Ba$_2$Sn$_3$O$_8$ (C2/m), +1.5% biaxial strain in the (001) plane, other dimensions held / DFT (PBEsol) / lowest optical phonon at the zone centre (negative if imaginary) 94.09 cm⁻¹
NiAs-type AlAs (P63/mmc), -2.4% biaxial strain in the (0001) plane / PET-MAD-S 1.6 (machine-learned potential) (remark: without LO-TO splitting) / top optical phonon 373 cm⁻¹ [expt.: unstrained AlAs (zinc blende, F-43m): highest zone-centre phonon = 363 cm⁻¹ (Raman)]
PdNiSi$_2$ (Pmn2$_1$) / MACE-MPA-0 (machine-learned potential) (remark: without LO-TO splitting) / top optical phonon 380 cm⁻¹
MgAl2GeN4 (I-42m), +3% biaxial strain in the (100) plane / SevenNet-0 (machine-learned potential) / volume 11.6 Å³ per atom
Ga$_2$TeS (P6$_3$mc), at 4 GPa / HSE06+D3 / computed band gap 1.13 eV
Na$_3$BiS$_4$ (I-43m), on the lattice of Na3SbS4 / hybrid DFT (HSE06) / computed band gap 1.97 eV
Ir$_2$Ni$_2$GeSi (P4mm) / LAK (remark: doubtful: it includes the strain energy of another functional's geometry) / energy of formation -0.27 eV per atom
Cu$_3$Sc$_2$AlO$_6$ (C2/m) / DFT (r2SCAN) / energy of mixing from CuAlO2 and CuScO2 in the R-3m structure 32.29 meV/atom
MgTiCuPt (I-4m2), on the lattice of MgTiIrPt / DFT (r2SCAN) / resistivity at 300 K 31.9 μΩ cm
Li$_2$ZnSiS$_4$ (I-4) / optB88-vdW / computed smallest direct gap 3.594 eV
BeC$_2$ (P4$_2$/mnm) / hybrid DFT (HSE06) / computed smallest direct gap 2.963 eV
CdMg$_3$S$_3$Se (R3m) / SevenNet-0 (machine-learned potential) / energy of formation -1.17 eV per atom
LaSc$_2$O$_4$I (P4/mmm) / DFT (PBEsol) (remark: doubtful: the cell is unstable against strain in DFT) / elastic constant C11 197.6 GPa / elastic constant C12 70.26 GPa / elastic constant C13 22.70 GPa / elastic constant C33 92.11 GPa / elastic constant C44 -7.28 GPa
ZnAl$_4$P$_4$S (R3m) / MACE-MPA-0 (machine-learned potential) (remark: without LO-TO splitting) / top optical phonon 435 cm⁻¹
Al$_3$Ru$_2$ (P-3m1) / DFT (r2SCAN) / computed band gap 0.00 eV
In$_4$Al$_2$NAs$_5$ (Pm) / rev-vdW-DF2 / energy of formation -0.19 eV per atom
CdSnSe$_2$ (P4/mmm), on the lattice of PbSnSe2 / DFT (r2SCAN) / lowest optical phonon at the zone centre (negative if imaginary) -76.55 cm⁻¹
InGaZnO$_4$ (R3m), -3% biaxial strain in the (0001) plane, other dimensions held / vdW-DF3-opt2 / energy relative to the unstrained cell 29.82 meV/atom / mean in-plane stress, positive in tension -13.42 GPa
ScMnPb (P6$_3$/mmc) / MACE-MPA-0 (machine-learned potential) / elastic constant C44 39.58 GPa / highest zone-centre vibration of the computed cell 195.6 cm⁻¹ / energy of mixing from Sc2Pb and Mn2Pb in the P63/mmc structure -140.7 meV/atom / Poisson's ratio (Hill average) 0.295 / longitudinal speed of sound in a polycrystal 3.941 km/s / transverse speed of sound in a polycrystal 2.126 km/s
CuAg (I4$_1$/amd) / MACE-MPA-0 (machine-learned potential) / volume 15.1 Å³ per atom
InAl$_3$Sb$_4$ (P3m1) / PBEsol+SOC (remark: without LO-TO splitting) / top optical phonon 319 cm⁻¹
CaVZnF6 (P312), on the lattice of SrVZnF6 / DFT (PBEsol) / largest spin moment on one atom 2.389 μB
HgIn$_4$As$_4$Te (R3m) / mBEEF (remark: doubtful: it includes the strain energy of another functional's geometry) / energy of formation -0.30 eV per atom
L12 TiPt$_3$ (Pm-3m), at 4 GPa / HISS+SOC / lowest optical phonon at the zone centre (negative if imaginary) 112.6 cm⁻¹
Mg$_3$BeSeTe$_3$ (Pmm2) / ωB97X / computed smallest direct gap 7.213 eV
PtPbF$_6$ (R-3) / PET-OMat-S (machine-learned potential) / bulk modulus 12 GPa
FeN (I4/mmm) / DFT (r2SCAN) / volume 8.9 Å³ per atom [expt.: FeN (F-43m): volume = 9.99 Å³/atom (diffraction)]
PdAg5 (Cmmm), +0.8% biaxial strain in the (100) plane / hybrid DFT (HSE06) / lowest optical phonon at the zone centre (negative if imaginary) 90.13 cm⁻¹
TiNbGaAl (Pmmm), +1% biaxial strain in the (100) plane / PET-OMat-S (machine-learned potential) (remark: without LO-TO splitting) / top optical phonon 312 cm⁻¹
Cd2Sn2AsP2Sb (C2) / hybrid DFT (HSE06) / computed band gap 0.59 eV
LiH$_2$I (P2$_1$/m) / DD-r2SCANH / computed band gap 7.21 eV
BaMn$_2$Sn$_2$ (I4/mmm) / DFT (PBEsol) / volume 24.4 Å³ per atom